Computed values

Measurements on KH (Fm-3m) find a volume of 23.15 Å³/atom (diffraction). optB88-vdW gives rock-salt KH a volume of 21.9 Å3/atom. AM05 gives PbCdH4 (space group P4/mmm) an E_f of 0.49 eV per atom.